With PBE, we obtain for Co3PdSi4 (R3) (-1% (10-10) biaxial strain) a mean density of states in a window of roughly ±0.2 eV centred on EF of 0.416 states/eV per atom.
With PBE+U, we obtain for KMgMnF6 (Imma) a volume of 16 Å³ per atom.
With PBE+U, we obtain for Ca4Co2O7 (Cmce) a volume of 13 Å³ per atom.
Calculations on silicon with PET-MAD-S 1.6 (machine-learned potential) yield a volume of 20 Å³ per atom. Experimentally, it has a volume of 20.02 Å³/atom (diffraction).
Calculations on EuTi4O9 (Pmmn) with PBE+U yield an a-axis length of 3.839 Å, a b lattice parameter of 14.72 Å and a cell parameter along the c axis of 6.618 Å.
With r2SCAN, we obtain for MnFe3 (P4/mmm) a mean density of states in a window of roughly ±0.2 eV centred on EF of 0.595 states/eV per atom, an average Fermi velocity of 3.285 10⁵ m/s, a degree of spin polarisation around EF of 26.56 % and a maximum site-projected spin moment of 2.544 μB.
With PBE, we obtain for MgCd2Se3 (P3m1) (P3m1 atomic arrangement with 33% mixed pairs) an E_form of -0.8 eV atom⁻¹.
With PBE+D3(BJ), we obtain for SnSiO4 (P2) (-1.5% uniaxial strain along [100]) a harmonic mean of the directional hole effective masses of 4.235 m_0.
With PBE, we obtain for HfTaN2 (P4/nmm) a volume of 11 Å³ per atom.
Calculations on MnFePt3Ni3 (P4mm) with PBEsol yield an E_form of -0.2 eV atom⁻¹.
Calculations on Fe2Co3Ni3 (Pmmm) with PBE (remark: doubtful: it includes the strain energy of another functional's geometry) yield an E_form of 0.0 eV atom⁻¹.
With PBE, we obtain for ordered InP0.5As0.5 (R3m) a C44 of 24.41 GPa, a Voigt-Reuss-Hill Poisson ratio ν_VRH of 0.282, a theoretical Vickers hardness (Hv, empirical model) of 4.122 GPa, a polycrystalline longitudinal sound velocity of 4.250 km s⁻¹, a S-wave velocity of the polycrystalline material of 2.342 km s⁻¹ and a Debye temperature from elastic constants of 255.9 K.
Calculations on NiCuAl2 (P4/mmm) (+1% (100) biaxial strain) with r2SCAN yield a minimum optical phonon frequency ω_min at the Γ point (imaginary modes negative) of 152.1 cm^-1.
With PBE, we obtain for cadmium antimonide (Pbca) (-2% (010) biaxial strain) an a-axis length of 6.465 Å, a b lattice parameter of 8.578 Å, a cell parameter along the c axis of 8.545 Å, a ρ_calc of 6.564 g/cc, a ⟨dNN⟩ of 2.850 Å and a distance from antimony to the closest atom in its first coordination shell of 2.850 Å. Experiment gives CdSb (Pbca) a = 6.47 Å (300 K, on the paper's own axes). Experiment gives unstrained CdSb (Pbca) a density of 6.92 g/cm³ (300 K).
Calculations on La4Mn3RuSi4 (Pmm2) with MS2 yield a mean density of states in a window of roughly ±0.4 eV centred on EF of 0.626 states/eV per atom, a degree of spin polarisation around EF of -44.56 % and a maximum site-projected spin moment of 2.553 μB.
With PBEsol, we obtain for TaNb3S8 (P2/m) a volume of 19 Å³ per atom.
With SevenNet-0+D3(BJ) (machine-learned potential), we obtain for α-potassium carbonate (P6_3/mmc) (uniaxial strain ∥ [0001]: +3%, transverse dimensions constant) an energy relative to the unstrained structure of 1.287 meV per atom and a uniaxial normal stress (compression negative) of 0.820 GPa.
Calculations on Hf5C2N3 (C2/m) (-1.5% (001) biaxial strain) with PBE yield a maximum first-shell C–neighbour separation r_max of 2.292 Å and an out-of-plane strain normal to (001) of 0.777 %.
With PBE, we obtain for LiGaIr4O8 (F-43m) (with the lattice vectors of LiInIr4O8) a ⟨dNN⟩ of 2.095 Å and a mean bond length between the Ga site and its 4 nearest neighbours of 2.168 Å.
Calculations on B20 cobalt monosilicide (with the lattice vectors of CoGe) with PBE yield a minimum optical phonon frequency ω_min at the Γ point (imaginary modes negative) of 108.9 cm^-1.
With PBE, we obtain for TaV2N3 (I4/mmm) a mean density of states in a window of roughly ±0.2 eV centred on EF of 0.743 states/eV per atom.
Calculations on WVGe2 (Pmm2) with PET-OMAD-S (machine-learned potential) yield a volume of 15 Å³ per atom.
Calculations on ordered Ge0.25Si0.75 (P-4m2) (-1.5% (100) biaxial strain) with PBE yield a calculated direct band gap of 0.414 eV.
With PET-MAD-S 1.6+D3(BJ) (machine-learned potential), we obtain for antimony selenide (Pnma) (+0.75% (100) biaxial strain) an energy relative to the unstrained structure of 0.541 meV per atom and a mean in-plane normal stress in the tension-positive convention of 0.415 GPa.